| Formula | Space group | Case | experiment | Theory | Remark | Result |
|---|---|---|---|---|---|---|
| Ta2V | I4/mmm | - | - | AM05 | - | density of states within about 0.2 eV of the Fermi level 1.552 states/eV per atom; mean Fermi velocity 3.940 10⁵ m/s |
| orthorhombic Pt6GeSi2 | Cmmm | - | - | PBEsol | - | formation energy -0.6 eV/atom |
| orthorhombic Cu2W2NbTa3 | Pmm2 | - | - | LDA | doubtful: it includes the strain energy of another functional's geometry | formation energy 0.1 eV/atom |
| rhombohedral AlZnCuBa | R3m | - | - | SevenNet-0 (machine-learned potential) | - | shear modulus (Hill average) 16.21 GPa; Young's modulus (Hill average) 43.05 GPa; elastic constant C11 75.25 GPa; elastic constant C12 34.96 GPa; elastic constant C13 26.04 GPa; elastic constant C33 57.34 GPa |
| trigonal BiK3As6Se12 | P-3 | +2% uniaxial strain parallel to [1-100] | - | PBEsol | doubtful | hole mass (harmonic mean over directions) 1.316 m_e |
| cubic Hf3N4 | I-43d | +2.4% uniaxial strain along [111] | unstrained Hf3N4 (I-43d): volume 10.75 Å³/atom (diffraction) | r²SCAN | - | volume 11 Å³/atom |
| NbSe2 | Fmm2 | - | NbSe2 (P-6m2): volume 22.24 Å³/atom (diffraction) | HSE06+D3(BJ) | - | volume 20 Å³/atom |
| hexagonal AlCr3N2 | P63/mmc | using the Ti3AlN2 cell parameters | - | r²SCAN | - | density of states within about 0.4 eV of the Fermi level 0.426 states/eV per atom; spin polarisation near the Fermi level 22.98 %; shear modulus (Hill average) 103.9 GPa; Young's modulus (Hill average) 219.4 GPa; elastic constant C11 250.8 GPa; elastic constant C12 24.70 GPa |
| hexagonal NaTe | P63/mmc | pressurized to 0.5 GPa | - | OFR2 | - | volume 31 Å³/atom |
| cubic GaMnMo4Se8 | F-43m | under biaxial strain of -3% in the (111) plane | - | BEEF-vdW | - | density of states within about 0.4 eV of the Fermi level 0.413 states/eV per atom; spin polarisation near the Fermi level -73.75 %; largest spin moment on one atom 2.725 μB |
| V8CrMo | C2/m | - | - | MACE-MPA-0 (machine-learned potential) | without LO-TO splitting | highest zone-center phonon 279 cm-1 |
| hexagonal Cu2Ni5Ru | P-6m2 | pressurized to 10 GPa | - | MACE-MPA-0 (machine-learned potential) | - | volume 11 Å³/atom |
| monoclinic Ni6Pt6CoMn | Cm | - | - | r²SCAN | - | volume 13 Å³/atom |
| tetragonal GaNa2H5 | P4/mmm | - | - | r²SCAN0 | - | volume 12 Å³/atom |
| Ge3PO4F3 | R3 | - | - | LDA | doubtful: it includes the strain energy of another functional's geometry | formation energy -2.1 eV/atom |
| theta-aluminum oxide | - | +3.6% uniaxial strain parallel to [100] | - | PBEsol | - | electron effective mass 0.37 m_e |